Simulation summary

Crystal & Symmetry & Case & Theory & Average volume per atom [A^3/atom] & experiment \\
\hline
Mn$_{3}$AlC & Pm$\bar{3}$m & spins alternating (111) planes & DFT (PBE) & 11.2 & - \\
InN & - & +1.5% uniaxial strain along [0001] & PET-OMat-S (machine-learned potential) & 16.2 & unstrained InN (P63mc): volume = 15.39 Å³/atom (diffraction) \\
CrTaN$_{2}$ & P4/mmm & - & DFT (PBE) & 10.1 & - \\
SnTiO$_{4}$ & I4$_{1}$/amd & - & DFT (PBEsol) & 12.1 & - \\
InP & P6$_{3}$mc & at 10 GPa & r²SCAN+D4 & 22.8 & InP (F-43m) at ambient pressure: volume = 25.27 Å³/atom (diffraction) \\
ZnSnO$_{3}$ & C2/m & - & DFT (PBEsol) & 13.4 & - \\
LuF3 & P-3m1 & at 8 GPa & r²SCAN+D4 & 12.3 & - \\
K$_{2}$SeBr$_{6}$ & Fm$\bar{3}$m & at 3 GPa & DFT (LDA) & 25.9 & K2SeBr6 (Fm-3m) at ambient pressure: volume = 30.91 Å³/atom (diffraction) \\